GAM predicts that LaPt2Ge2 (space group I4/mmm, tetragonal) (remark: without LO-TO splitting) has a highest optical phonon frequency at Γ of 216 cm⁻¹.

DFT-PBEsol predicts that ScCu3Ga2O6 (space group P-3m1, trigonal) has a formation energy per atom of -1.70 eV atom⁻¹.

In experiments on Li3Pb (Fm-3m) at ambient pressure, the volume is 18.69 Å³/atom (diffraction). PET-OMAD-S (machine-learned potential) gives Li3Pb (space group Fm-3m, cubic) (pressure: 3 GPa) a volume per atom of 16.4 Å³/atom.

vdW-DF3-opt2 predicts that AgIn5 (space group P4/mmm, tetragonal) has a formation energy per atom of 0.01 eV atom⁻¹.

MACE-MPA-0 (machine-learned potential) predicts that Mg2Zn5S7 (space group R3m) has a lowest optical-branch frequency at the BZ center (negative for an imaginary mode) of 30.71 cm⁻¹.

DFT-PBEsol predicts that TiTa2W3 (space group P4/mmm, tetragonal) has a formation energy per atom of -0.03 eV atom⁻¹.

DFT-PBEsol gives CsVP2 (space group Fd-3m, cubic) a lowest optical-branch frequency at the BZ center (negative for an imaginary mode) of 21.51 cm⁻¹.

hybrid DFT (HSE06) predicts that Au2SnInSb (space group P3m1, trigonal) (remark: doubtful: it relaxed to a cell whose proportions differ from the given one's by over 8%) has a volume per atom of 24.5 Å³/atom.

hybrid DFT (HSE06) predicts that RbZnSb (space group P-6m2, hexagonal) (lattice parameters set to RbZnAs values) has a calculated VBM–CBM gap of 0.90 eV.

PET-OMat-S (machine-learned potential) predicts that Zr3Pd (space group Pm-3n, cubic) has a formation energy per atom of -0.30 eV atom⁻¹.

MACE-MPA-0 (machine-learned potential) gives Cu2GaScTe4 (space group I-4, tetragonal) a volume per atom of 29.8 Å³/atom.

MACE-MPA-0 (machine-learned potential) predicts that CdInGaSe2Te2 (space group C2, monoclinic) (-1.2% uniaxial deformation along [001]) has an energy difference ΔE with respect to the unstrained lattice of 0.343 meV per atom and a uniaxial stress (+ tensile, − compressive) of -0.279 GPa.